Ca1 Ni1 Sn1 (P4/nmm, no. 129); r²SCAN; atomic volume: 22.4 Å3/atom
Bi1 Cd1 Li5 Sn1 (R3m, no. 160); PBE; atomic volume: 19.5 Å3/atom
Ba2 Cu1 O6 Sb1 (P4/mmm, no. 123); r²SCAN; D_calc: 6.98 g/cc; E_coh per atom: 4.75 eV atom⁻¹; DOS at the Fermi level: 0.303 per eV per atom
Gd(OH)3·H2O (Pmn21); r²SCAN+rVV10; calculated minimum direct band gap: 5.08 eV
Os6 Ta1 W1 (P6_3/mmc, no. 194); PBE; formation energy per atom: -0.08 eV atom⁻¹
Gd1 Ni3 (R-3m, no. 166); r²SCAN; D_calc: 9.70 g/cc; E_compound − E_competing phases: -6 meV atom⁻¹; E_coh per atom: 4.82 eV atom⁻¹; DOS at the Fermi level: 0.73 per eV per atom
Mn1 O3 Pt1 (R-3, no. 148); r²SCAN+U; net magnetization: 0.00 μ_B/atom
F1 La2 N1 Te1 (Cmme, no. 67); r²SCANh; calculated minimum direct band gap: 2.88 eV; D_calc: 6.25 g/cc; E_compound − E_competing phases: -59 meV atom⁻¹
As1 Fe1 La1 N1 (P4/nmm, no. 129); r²SCAN; net magnetization: 0.00 μ_B/atom
antiperovskite Mg3PN; AFQMC on cohesion (against r²SCAN+rVV10); AFQMC correction to E_coh: -0.15 eV atom⁻¹
Cu1 O3 Os1 (R-3, no. 148); r²SCAN; net magnetization: 0.00 μ_B/atom
Hg2RhTaO6 (C2); r²SCAN; atomic volume: 14.0 Å3/atom
O6 Pb3 W1 (P2_1/m, no. 11); PBE; atomic volume: 20.6 Å3/atom
Co4 La4 O11 (Pm, no. 6); r²SCAN+U; formation energy per atom: -2.55 eV atom⁻¹
S4 Sn1 Zr1 (P2/m, no. 10); PBE; D_calc: 3.42 g/cc; E_coh per atom: 4.51 eV atom⁻¹
Al3 H12 O12 V1 (P1, no. 1); r²SCAN (remark: the magnetic order is undecided); net magnetization: 0.07 μ_B/atom
La2CuFeO6 (R-3); r²SCAN+U; maximum local magnetic moment: 3.75 μB; magnetisation μ0M: 0.30 T
As4 Ca3 (Pbam, no. 55); r²SCAN; D_calc: 4.07 g/cc; E_compound − E_competing phases: 72 meV atom⁻¹; E_coh per atom: 3.57 eV atom⁻¹; DOS at the Fermi level: 0.15 per eV per atom
Fe1 K2 Mn2 S4 (Ccc2, no. 37); PBE; D_calc: 3.12 g/cc; E_coh per atom: 3.83 eV atom⁻¹
Li3UN3 (Pm-3m); PBE; atomic volume: 12.0 Å3/atom
pyrargyrite (Ag3SbS3); r²SCAN; atomic volume: 22.8 Å3/atom; vs measured: volume 21.94 Å³/atom (diffraction)
Fe1 Li1 Nb1 O4 (Cm, no. 8); r²SCAN+U; formation energy per atom: -2.43 eV atom⁻¹
Pa2 Ti1 (R-3m, no. 166); PBE; net magnetization: 0.00 μ_B/atom
C1 Cr2 F2 (P-3m1, no. 164); r²SCAN+rVV10; D_calc: 4.85 g/cc; E_coh per atom: 5.03 eV atom⁻¹